DFT results

Calculations on Sc6P4SeS (C2, monoclinic) with PET-MAD-S 1.6 (machine-learned potential) yield a volume per atom of 18.9 Å3/atom. Calculations on BaCrSe3 (Pm-3m) (on the lattice of BaMoSe3) with r2SCAN+SOC yield a density of states within about 0.2 eV of the Fermi energy of 0.650 states/eV per atom, a maximum local spin moment of 2.975 μB and a maximum absolute m_orb over all atomic sites of 0.014 μB. Calculations on Sc5RhZn4 (P4/mmm) with r2SCAN yield a density of states within about 0.2 eV of the Fermi energy of 0.717 states/eV per atom. With PBEsol, we obtain for CdZn4S2Se3 (R3m, rhombohedral) (under biaxial strain of +2.4% in the (0001) plane) an E_strained − E_unstrained of 9.073 meV atom⁻¹ and an avg. in-plane stress (+ = tension) of 2.803 GPa. With r2SCAN, we obtain for CuFeBr2I2 (P1) a volume per atom of 33.7 Å3/atom. With MACE-MPA-0 (machine-learned potential), we obtain for Mg2Cd3S3Se2 (Imm2, orthorhombic) (-0.5% uniaxial deformation along [001]) a volume per atom of 26.5 Å3/atom. Calculations on ScAgGa (P-6m2) with r2SCAN yield an a-axis length of 4.479 Å, a lattice parameter c of 3.179 Å, a density of 6.692 g/cm3 and a mean nearest-neighbor separation of 2.736 Å. Calculations on the Ni-Pd compound NiPd3 (Cmmm, orthorhombic) with HSE06 yield a heat of formation of -0.17 eV per atom. With PBEsol+DMFT, we obtain for the Ru-In compound RuIn2 (P4/mmm, tetragonal) a largest persistent d-electron local moment in the paramagnet of 0.078 μB, a largest unscreened (instantaneous) d-shell local moment of 1.453 μB and a mass enhancement m*/m of 1.137. Calculations on the nickel palladium tin antimonide Ni6Pd2Sn3Sb (Pmm2, orthorhombic) with vdW-DF-cx yield a density of states within about 0.4 eV of the Fermi energy of 0.647 states/eV per atom. Calculations on ZrW3 (Immm) with revTPSS yield a density of states within about 0.2 eV of the Fermi energy of 0.668 states/eV per atom and a ⟨v_F⟩ of 5.154 10⁵ m/s. With PET-MAD-S 1.6 (machine-learned potential), we obtain for the nickel palladium boride NiPd7B4 (Cm, monoclinic) (-1.6% uniaxial deformation along [001]) an E_strained − E_unstrained of 1.893 meV atom⁻¹ and a uniaxial stress σ (positive in tension) of -3.031 GPa. With PET-MAD-S 1.6 (machine-learned potential), we obtain for Hg6S2Se3Te (Pm, monoclinic) a lowest optical-branch frequency at the BZ center (negative for an imaginary mode) of 15.70 cm^-1. Calculations on B2Al2NP3 (P3m1) with AM05 yield a density of states within about 0.2 eV of the Fermi energy of 0.084 states/eV per atom. With PBEsol, we obtain for the scandium indium gallium nitride Sc9In2GaN3 (P-3m1, trigonal) a heat of formation of -1.24 eV per atom. With r2SCAN, we obtain for RuNi3Co2 (P3m1) (remark: doubtful: it includes the strain energy of another functional's geometry) a heat of formation of 0.11 eV per atom. With r2SCAN+D3(BJ), we obtain for 1T-NbS2 (P-3m1, trigonal) an a-axis length of 3.365 Å, a lattice parameter c of 5.866 Å, a density of 4.534 g/cm3, a mean nearest-neighbor separation of 2.471 Å, a shortest center-to-vertex distance in the S coordination polyhedron of 2.471 Å and a maximum first-shell bond length around sulfur of 2.471 Å. In the lab, NbS2 (P-3m1) shows a = 3.42, c = 5.938 Å (film, 293 K, synchrotron powder XRD). In the lab, NbS2 (phase not stated) shows a density of 4.4 g/cm³. Calculations on NbPt4S6Se4 (P3m1) (+2.4% uniaxial strain along [11-20], other dimensions held) with rev-vdW-DF2 yield a density of states within about 0.4 eV of the Fermi energy of 0.280 states/eV per atom, an E_strained − E_unstrained of 5.613 meV atom⁻¹ and a uniaxial stress σ (positive in tension) of 3.886 GPa. Calculations on the indium gallium sulfide In5GaS8 (I-4, tetragonal) with r2SCAN yield a volume per atom of 23.4 Å3/atom. Calculations on the Pd-Pt-Au-Zn compound Pd2PtAuZn (Cmcm, orthorhombic) with PBEsol yield a volume per atom of 14.7 Å3/atom. Calculations on LaFCl2 (R3m, rhombohedral) (under an applied pressure of 4 GPa) with HSE06+D3 yield a hole eff. mass (directional harmonic avg.) of 0.866 m₀. With r2SCAN, we obtain for SrPdBi2O6 (R3) an electron effective mass of 1.21 m₀. With MN12-SX, we obtain for the Ta-Rh-Co-Zn compound TaRhCoZn (F-43m, cubic) a theoretical bandgap energy of 0.00 eV. Calculations on InAl3NSb3 (R3m, rhombohedral) with LAK yield a density of states within about 0.2 eV of the Fermi energy of 0.092 states/eV per atom. Calculations on the strontium vanadium oxide Sr3V2O8 (R-3m, rhombohedral) (under biaxial strain of +1.5% in the (0001) plane) with PBEsol yield an E_strained − E_unstrained of 2.126 meV atom⁻¹ and an avg. in-plane stress (+ = tension) of 1.834 GPa. With HSE06, we obtain for Pd3Si4 (R-3m) a theoretical bandgap energy of 0.00 eV. With HSE06, we obtain for the Ta-Ir-Al compound Ta2IrAl5 (C2/m, monoclinic) (+1.2% uniaxial deformation along [010]) a volume per atom of 15.9 Å3/atom. With PET-OMat-S (machine-learned potential), we obtain for the Fe-Pt-Ni compound FePt2Ni4 (C2/m, monoclinic) a G_Hill of 90.55 GPa, a modulus of elasticity (Hill average) of 233.9 GPa, a Poisson's ratio (Hill) of 0.291, a longitudinal acoustic velocity (polycrystalline average) of 4.837 km s⁻¹, a transverse acoustic velocity v_T in polycrystalline form of 2.624 km s⁻¹ and a Θ_D (elastic) of 377.8 K. With GFN1-xTB (tight binding), we obtain for InAl3P4 (I4/mmm) a K_0 of 91 GPa. Calculations on the tantalum chromium aluminum carbide Ta2Cr2AlC3 (P6_3/mmc, hexagonal) (under biaxial strain of +1% in the (0001) plane) with PBEsol yield an a-axis length of 3.055 Å, a lattice parameter c of 22.54 Å, a density of 9.645 g/cm3, a mean nearest-neighbor separation of 2.157 Å, a shortest center-to-vertex distance in the C coordination polyhedron of 1.977 Å and a maximum first-shell bond length around carbon of 2.219 Å. Calculations on the zirconium niobium carbide ZrNb2C2 (Immm, orthorhombic) with rev-vdW-DF2 (remark: doubtful: it includes the strain energy of another functional's geometry) yield a heat of formation of -0.73 eV per atom. Calculations on the zinc vanadium oxide ZnV2O6 (C2, monoclinic) with r2SCAN yield a 50th-percentile optical transition energy of 5.873 eV.